{"formula": "zirconium orthogermanate", "sg": "No. 88", "case": "biaxially strained by -1.6% in the (100) plane", "xc": "PET-OMAD-S (machine-learned potential)", "volume [Å³ per atom]": 10.2, "experiment": "unstrained ZrGeO4 (I41/a): volume 10.41 Å³/atom (diffraction)"}